Computed values

monoclinic SnSi₅ (No. 11) by r²SCAN => V/N 22.2 Å3/atom
trigonal W₂MoO₉ (No. 164) by PET-OMat-S (machine-learned potential) => V/N 14.2 Å3/atom
orthorhombic VMnB₂ (No. 38) by r²SCAN (remark: doubtful) => V/N 8.8 Å3/atom
cubic ordered In₀.₂₅Ga₀.₇₅Sb (No. 215) by r²SCAN => V/N 30.4 Å3/atom
monoclinic Ta₅NbW₆ (No. 8) by DFT-LDA => V/N 16.2 Å3/atom
tetragonal LaIrSi₃ (No. 107) by GGA-PBE => V/N 18.3 Å3/atom; vs measured: volume 17.99 Å³/atom (diffraction)
rhombohedral MgCdGe₂O₆ (No. 146) by RPBE => V/N 11.3 Å3/atom
hexagonal BaTaS₃ (No. 194) by GGA-PBE => V/N 23.9 Å3/atom; vs measured: volume 23.31 Å³/atom (diffraction)
orthorhombic manganese arsenide (No. 62) by GGA-PBEsol => V/N 13.6 Å3/atom
monoclinic Pb₃GeTeSe₃ (No. 8) by GGA-PBE => V/N 30.9 Å3/atom
SnAsSe3 (R-3) by rev-vdW-DF2 => V/N 28.5 Å3/atom
monoclinic MgYLu (No. 5) by GGA-PBE => V/N 28.8 Å3/atom
CaNi2Si2 (I4/mmm) by GGA-PBE => V/N 15.5 Å3/atom
hexagonal cadmium telluride by Stillinger-Weber (force field) => V/N 34.4 Å3/atom; vs measured: CdTe (F-43m): volume 34.01 Å³/atom (diffraction)
Si7Ge3CSn3 (Cm) by PET-MAD-S 1.6 (machine-learned potential) => V/N 21.8 Å3/atom
monoclinic ordered TiGe₀.₅Si₁.₅ (No. 5) by GGA-PBEsol => V/N 14.2 Å3/atom